Computed values

With HSE06@PBE, we obtain for W<sub>2</sub>Mo<sub>2</sub>S<sub>5</sub>Se<sub>3</sub> [Pm] (-2.4% uniaxial strain parallel to [100]) a theoretical band gap of 1.27 eV.
With bond-order (force field), we obtain for ordered CdSe<sub>0.5</sub>Te<sub>0.5</sub> [P3m1] (+0.8% (0001) biaxial strain) an energy relative to the unstrained cell of 1.091 meV/atom and a mean in-plane stress, positive in tension of 0.686 GPa.
Calculations on LaAgCoGe<sub>2</sub> [I-4m2] with GGA-PBEsol yield a volume of 18.5 Å³/atom.
In experiments on Mn3GaN (Pm-3m), the volume is 11.85 Å³/atom (diffraction). With GGA-PBE, we obtain for Mn3GaN [Pm-3m] a volume of 10.7 Å³/atom.
With r²SCAN+D3(BJ)-ATM, we obtain for LiHgB<sub>2</sub>C<sub>2</sub> [P-3m1] (at 2 GPa) a volume of 10.1 Å³/atom.
Calculations on Ge5Si9 [R3m] with GGA-PBE yield a mean electron effective mass of 0.27 m_e.
With RPBE+D3, we obtain for CuPt-ordered Ga<sub>0.5</sub>Al<sub>0.5</sub>As a volume of 23.3 Å³/atom.
Calculations on FePtPdNi [Pmmm] (-1% uniaxial strain along [010]) with GGA-PBEsol yield a density of states within about 0.2 eV of the Fermi level of 0.853 states/eV per atom, a mean Fermi velocity of 3.205 10⁵ m/s, a spin polarisation near the Fermi level of -53.59 %, a largest spin moment on one atom of 3.087 μB, an energy relative to the unstrained cell of 0.776 meV/atom and a uniaxial stress, positive in tension of -1.746 GPa.
Calculations on SbTaC<sub>2</sub> [P3m1] with optB88-vdW yield a density of states within about 0.4 eV of the Fermi level of 0.244 states/eV per atom.
Calculations on cubic Rb<sub>3</sub>Bi (cell parameters taken from Cs<sub>3</sub>Bi) with GGA-PBEsol yield a theoretical band gap of 0.00 eV.
Calculations on Mo<sub>3</sub>Cr<sub>3</sub>Ge<sub>2</sub> [R32] with GGA-PBE (remark: doubtful: it includes the strain energy of another functional's geometry) yield a formation energy of -0.08 eV/atom.
Measurements on unstrained Si3N4 (P63/m) find an electronic permittivity of 4. With GGA-PBEsol, we obtain for beta-Si3N4 [P63/m] (-1.6% biaxial strain in the (0001) plane) a lowest optical phonon at the zone centre (negative if imaginary) of 161.7 cm⁻¹ and a mean electronic relative permittivity of 4.293.